First-principles data

Q: What does r²SCAN+rVV10 give for LaSH (P4/nmm)?
A: The bulk modulus B is 85 GPa.

Task: estimate the HSE06+D3(BJ) result for In3P2As (P3m1).
Answer: calculated bandgap 1.02 eV

Q: What does GGA-PBEsol give for delafossite copper indium oxide (R-3m)?
A: The cell volume per atom is 13.7 Å³ per atom.
When it is measured, the volume is 13.60 Å³/atom (diffraction).

Task: estimate the r²SCAN result for Sn2Si3 (Imm2).
Answer: cell volume per atom 25.5 Å³ per atom

Q: What does GGA-PBE give for V2Fe3C2 (C2/c)?
A: The E_f is -0.17 eV per atom.

Q: What does PET-OMAD-S+D3(BJ) (machine-learned potential) give for YScGa2N4 (R-3m)?
A: The lowest zone-centre optic mode frequency (negative when imaginary) is 86.82 cm⁻¹.

Q: What does SevenNet-l3i5 (machine-learned potential) give for Zn4SeTe3 (P3m1)?
A: The cell volume per atom is 28.2 Å³ per atom.

Task: estimate the GGA-PBEsol result for Au2Sb (P4/nmm).
Answer: E_f 0.01 eV per atom

Task: estimate the GGA-PBE result for Pb2SSe (R-3m) (pressurized to 4.5 GPa).
Answer: cell volume per atom 26.4 Å³ per atom

Task: estimate the LDA result for W3HfS4Se4 (P-6m2).
Answer: calculated bandgap 0.00 eV

Task: estimate the LDA result for Ga2Al2PN3 (Pmm2) (remark: doubtful: it includes the strain energy of another functional's geometry).
Answer: E_f -1.00 eV per atom

Task: estimate the PW91 result for SrPb2Si2 (P-3m1).
Answer: E_f -0.03 eV per atom